Computed values

Calculations on the (110) surface of rock-salt CsF [Fm-3m] (8.4 Å film) with DFT-PBEsol yield an ionization energy of 5.2 eV.
Calculations on a sheet of Ga2TeSe [P3m1] (1 layer) with HSE06@PBE (remark: doubtful) yield an ionization energy of 5.8 eV.
With PBE+D4, we obtain for AlGaN2 (11-20) [R3m] (7.8 Å film) an ionization energy of 5.6 eV.
Calculations on B3InP2Sb2 (11-20) [R3m] (9.3 Å film) with HSE03 yield an ionization energy of 5.0 eV.
Calculations on a two-dimensional structure of γ-gallium selenide [R3m] (1 layer) with HSE06@PBE yield an ionization energy of 6.3 eV. As measured, GaSe (P-6m2) has an ionisation energy of 5.4 eV (ultraviolet photoemission in ultrahigh vacuum).
With DFT-PBEsol, we obtain for a (10-10) film of GaN (about 8 Å thick) an ionization energy of 5.7 eV.
Calculations on a two-dimensional structure of PtSe4Sn [P2/c] (1 layer) with DFT-HSE06 yield an ionization energy of 6.4 eV.
With DFT-PBE, we obtain for Bi2SnZn (11-20) [R3m] (4.7 Å film) an ionization energy of 4.4 eV.